Compound  Space group  System  experiment  Theory  Result
B2 ScIr  Pm-3m  -  volume = 16.48 Å³/atom (diffraction)  PBEsol  cell volume per atom 16 Å^3/atom
tetragonal AlGaP2  P-4m2  -  -  GFN1-xTB (tight binding)  cell volume per atom 22 Å^3/atom
zinc-blende GaP  -  -  band gap = 2.26 eV (zinc blende, indirect)  rSCAN  theoretical energy band gap 1.9 eV
tetragonal AlGa2Sb3  I-4m2  -  -  PET-OMAD-S (machine-learned potential)  cell volume per atom 29 Å^3/atom
zinc-blende CdS  F-43m  -  volume = 24.81 Å³/atom (diffraction)  PBEsol  cell volume per atom 25 Å^3/atom
AlB2N3  I-4m2  +0.5% biaxial strain in the (100) plane  -  PBEsol  strain energy E_s 0.839 meV atom⁻¹; ⟨σ_∥⟩ (tension positive) 3.809 GPa
Na2CuO2  I4/mmm  -  -  SevenNet-l3i5 (machine-learned potential)  cell volume per atom 14 Å^3/atom
antifluorite Li2Se  -  -  -  HSE06@PBE  theoretical minimum direct band gap 4.418 eV